| Compound | Space group | Case | measured | Method | Remark | Result |
|---|---|---|---|---|---|---|
| CuGaSrZn2 | Imm2, no. 44 | (0 1 0) slab, slab thickness = 8.5 Å | - | vdW-DF3-opt1 | doubtful: it includes the strain energy of another functional's geometry | γ_surf 1.02 J/m^2 |
| Ca4Ir | Pm-3m | neutral Ir vacancy, 40-atom cell, Ca-rich | - | GGA-PBEsol | doubtful | formation energy -0.48 eV |
| Ag3In5Sn | Cm, no. 8 | - | - | HSE | - | near-Fermi-level density of states (DOS, window half-width ≈ 0.4 eV) 0.347 states/eV per atom |
| CuMgP | P6_3mc, no. 186 | - | - | PET-OMat-S (machine-learned potential) | - | volume 15.1 A^3/atom |
| AlAuTa2 | P4/mmm, no. 123 | (1 1 0) slab, slab thickness = 6.0 Å | - | r²SCAN+rVV10 | - | near-Fermi-level density of states (DOS, window half-width ≈ 0.2 eV) 0.731 states/eV per atom |
| Ti6Ga2P | P-62m | Mn substituting for Ti (12-fold site), 1 in 18 | - | MACE-MPA-0 (machine-learned potential) | - | ΔE_sub 0.43 eV |
| CuMnSe3Sr | Cmcm, no. 63 | (1 1 0) slab, slab thickness = 7.5 Å | - | r²SCAN | - | work function 4.50 eV |
| AlCu2Ti | Fm-3m, no. 225 | Pt(Al) defect, 1-in-8 replacement | - | r²SCAN | - | ΔE_sub -0.41 eV |
| CrB-type strontium monogermanide | Cmcm, no. 63 | (0 0 1) slab, slab thickness = 10.3 Å | - | HSE | doubtful | work function 3.00 eV |
| Ir3MgNb2 | P4/mmm, no. 123 | (1 1 0) slab, slab thickness = 4.1 Å | - | HSE | doubtful: it includes the strain energy of another functional's geometry | γ_surf 2.18 J/m^2 |
| AgAu2Pd4 | P1, no. 1 | neutral H(i) defect, cell size N_atoms = 28 | - | HSE12s | - | near-Fermi-level density of states (DOS, window half-width ≈ 0.4 eV) 0.496 states/eV per atom |
| MgY2AlN | P4/mmm | - | - | r²SCAN+SOC | - | near-Fermi-level density of states (DOS, window half-width ≈ 0.4 eV) 0.178 states/eV per atom |
| Cd3MgS2Te2 | Cm, no. 8 | - | - | GGA-PBEsol | - | lowest zone-center optical phonon frequency (negative if imaginary) 30.43 1/cm |
| AlSb3Zr5 | P6_3/mcm, no. 193 | neutral V(Al) defect, cell size N_atoms = 36 | - | r²SCAN | - | average outward displacement of the defect's nearest neighbors -0.039 Å; maximum displacement of a host atom from its unrelaxed position 0.062 Å |
| Pt4Ni3Sn | I4/mmm | (100) surface, 9.7 Å film | - | GGA-PBEsol | - | work function 5.14 eV |
| ilmenite-type zinc metagermanate | - | - | - | GW (G0W0@HSE06) | - | calculated largest eigenvalue gap in the neighborhood of the Fermi level 5.247 eV; calculated HOMO-LUMO energy gap ΔE_HL 5.247 eV |
| AgBiPd6 | P4/mmm, no. 123 | - | - | HSE | - | near-Fermi-level density of states (DOS, window half-width ≈ 0.4 eV) 0.494 states/eV per atom |
| IrTi4Zr | C2/m, no. 12 | (1 0 0) slab, slab thickness = 16.1 Å | - | HSE | - | calculated VBM–CBM gap 0.00 eV |
| CuRuBr6 | C2/m | sheet, 1 layer | - | HSE06+D3(BJ) | doubtful: this k-mesh is coarse for a metal | EA 5.78 eV |
| InLa2Rh2 | P4/mbm, no. 127 | (1 0 0) slab, slab thickness = 11.4 Å | - | optB88-vdW | doubtful: it includes the strain energy of another functional's geometry | γ_surf 1.31 J/m^2 |
| CuRh5 | P4/mmm, no. 123 | (1 1 0) slab, slab thickness = 7.6 Å | - | GGA-PBEsol | - | γ_surf 2.72 J/m^2 |
| AgHfMgZr | P4mm, no. 99 | - | - | GGA-PBEsol | - | near-Fermi-level density of states (DOS, window half-width ≈ 0.2 eV) 0.532 states/eV per atom; mean magnitude of the group velocity on the Fermi surface 4.176 10⁵ m/s; polycrystalline shear modulus in the Voigt-Reuss-Hill approximation 40.14 GPa; Young's modulus E in the Hill approximation 103.7 GPa; C11 138.5 GPa; C12 33.48 GPa |
| Hg2SeTe | Pmn21 | (110) surface, 4.0 Å film | - | GGA-PBEsol | - | ionization potential 5.42 eV |
| Ag2Ba4Ga | R-3m, no. 166 | Pt(Ag) defect, 1-in-8 replacement | - | HSE | - | ΔE_sub -1.15 eV |
| Pb8S4Se3Te | - | freestanding sheet | - | r²SCAN | - | CBM effective mass 0.19 mₑ |
| M-terbium tantalate | - | (0 1 0) slab, slab thickness = 5.5 Å | bulk TbTaO4 (C2/c): band gap 4.0 eV (optical transmittance) | HSE12 | doubtful | calculated VBM–CBM gap 6.14 eV |
| SeV2 | P4/nmm, no. 129 | Te(Se) defect, 1-in-8 replacement | - | r²SCAN+D3(BJ) | - | lattice parameter a 3.139 Å; cell length c 9.662 Å; average nearest-neighbor distance at the 5-coordinate dopant site 2.725 Å; volume change per atom 2.577 % |
| chalcopyrite silver aluminum telluride | - | - | band gap 2.2 eV (chalcopyrite) | r²SCANh | - | calculated largest eigenvalue gap in the neighborhood of the Fermi level 2.248 eV; calculated HOMO-LUMO energy gap ΔE_HL 2.248 eV |
| CdMg2Se4Zn | P3m1, no. 156 | neutral V(Cd) defect, cell size N_atoms = 32 | - | r²SCAN | doubtful | total spin moment m_s of the cell 0.305 μ_B; maximum local spin moment 0.102 μ_B |
| Ga5Ge | Cmmm, no. 65 | (0 1 0) slab, slab thickness = 11.9 Å | - | SevenNet-0 (machine-learned potential) | - | γ_surf 0.31 J/m^2 |
| As2In5N2Sb | Cm, no. 8 | - | - | PET-MAD-S 1.6 (machine-learned potential) | - | polycrystalline shear modulus in the Voigt-Reuss-Hill approximation 29.91 GPa; Young's modulus E in the Hill approximation 78.81 GPa; Poisson's ratio (Voigt–Reuss–Hill average) 0.318; H_V (empirical estimate) 4.516 GPa; polycrystalline longitudinal elastic wave velocity v_l 4.236 km/s; polycrystalline transverse sound velocity 2.190 km/s |
| Au4Ge3Sr2Zn | P-4m2, no. 115 | neutral C(i) defect, cell size N_atoms = 30 | - | HSE | - | near-Fermi-level density of states (DOS, window half-width ≈ 0.4 eV) 0.325 states/eV per atom |